Simulation summary

- NbFe4Pt5 [P4/mmm]: DFT (r2SCAN) volume 14.4 Å³ per atom
- Ca3Cd3Zn [Imm2]: DFT (r2SCAN) volume 27.0 Å³ per atom
- Al4Au4Sr3Y [Pm]: DFT (r2SCAN) volume 22.9 Å³ per atom
- MnIr3Al2 [P-3m1]: DFT (r2SCAN) volume 13.6 Å³ per atom
- RuPb8 [P-62m]: hybrid DFT (HSE06) volume 28.3 Å³ per atom
- AlCaInMg5 [C2/c]: rMS-RPBEl volume 24.5 Å³ per atom
- BiLiSr [Pnma]: hybrid DFT (HSE06) volume 28.9 Å³ per atom
- BiO8Sc2W [Cmmm]: DFT-PBEsol volume 12.4 Å³ per atom
- Ta [Im-3m]: optB88-vdW volume 18.2 Å³ per atom [lab value: volume = 18.06 Å³/atom (diffraction)]
- AlMg2NaSe4 [I-42m]: hybrid DFT (HSE06) volume 26.4 Å³ per atom
- S2SnSr [Pmn21]: DFT-PBEsol volume 25.5 Å³ per atom
- TaZn [P4/nmm]: mBEEF volume 16.4 Å³ per atom
- NiZr [I4/mmm]: DFT (r2SCAN) volume 16.3 Å³ per atom [lab value: NiZr (Cmcm): volume = 16.65 Å³/atom (diffraction)]
- AsIn4PSb2 [Amm2]: PBEsol+D3 volume 30.5 Å³ per atom
- Li3Ta2NbCo3Al3 [Imm2]: DFT-PBEsol volume 12.8 Å³ per atom
- Fr2BiF6 [P-3m1]: DFT (r2SCAN) volume 21.5 Å³ per atom
- TiVNi2Si4 [I4/mmm]: DFT (r2SCAN) volume 12.1 Å³ per atom
- Bi5S4SbTe5 [Cm]: rVV10 volume 31.9 Å³ per atom
- PRhY [I41md]: DFT (r2SCAN) volume 18.5 Å³ per atom
- Ag7AuHf [Imm2]: MACE-MPA-0 (machine-learned potential) volume 18.3 Å³ per atom
- V4GaPb [P4/mmm]: PET-OMAD-S (machine-learned potential) volume 14.9 Å³ per atom
- GaMgNi [P-62m]: r2SCAN-L volume 14.5 Å³ per atom
- AgAl6Cu2Ni [P3m1]: r2SCAN+rVV10 volume 14.9 Å³ per atom
- AuSn5P4 [I4/mmm]: PET-OMat-S (machine-learned potential) volume 22.4 Å³ per atom
- InScZr [P63/mmc]: DFT-PBEsol volume 21.8 Å³ per atom
- Ag2BeSe2SiTe2 [C2]: SevenNet-l3i5 (machine-learned potential) volume 26.0 Å³ per atom
- Cl5Cs2FTc [I4mm]: DFT-PBEsol volume 28.0 Å³ per atom
- Pb6S5Te [P2/m]: DFT (r2SCAN) volume 28.0 Å³ per atom
- PSbSnZn [Cc]: hybrid DFT (HSE06) volume 26.8 Å³ per atom
- Sr2AgB2S6 [C2/m]: PET-OMAD-S (machine-learned potential) volume 20.7 Å³ per atom
- Sr4PdAu3Zn4 [Pm]: hybrid DFT (HSE06) volume 23.9 Å³ per atom
- InNa5O4 [Pmmn]: r2SCAN+D4 volume 15.1 Å³ per atom